Simulation summary

Formula	Symmetry	Functional	Mean atomic volume [Å³ per atom]	experiment
FeNi7Pd2	P2/m	r2SCAN	11.7	-
Sm3GaC	Pm-3m	r2SCAN	24.7	-
MoBaN₃	No. 12	r2SCAN	16.8	-
SnCa₃Br₈	No. 166	r2SCAN+rVV10	32.7	-
GaY₂SbO₇	No. 74	r2SCAN	12.0	-
BiBO₃	No. 167	r2SCAN	13.0	BiBO3 (P21/c): volume = 13.07 Å³/atom (diffraction)
Fe14IrZn	Cmmm	r2SCAN	12.1	-
Sn₂PbGeTe₄	No. 10	r2SCAN+rVV10	31.0	-